When InGaB2N4 in I-4 is calculated with PBEsol, the lattice constant a is 4.309 Å and the lattice constant c is 7.684 Å. We ran PBE on PtPdSi₂ in #31 and found that its lattice constant a is 3.550 Å, its lattice constant b is 5.649 Å and its lattice constant c is 6.071 Å. We ran PBE on BaHgO₂ in #166 and found that its lattice constant a is 4.192 Å, its lattice constant c is 19.51 Å, its density is 6.209 g/cm³, its mean distance to the nearest neighbour is 2.170 Å and its shortest distance between two atoms is 1.983 Å. In experiments on it, a = 4.099, c = 19.355 Å (powder, diffraction). When an O-for-N substitution (next to 6 Ti) in Ti₃MoAl₂N₂ in #156 (1 in 8) is calculated with PBE, the lattice constant a is 2.994 Å, the lattice constant c is 13.59 Å, the mean distance from the doped site to its 6 nearest neighbours is 2.122 Å and the change in volume per atom is -0.135 %.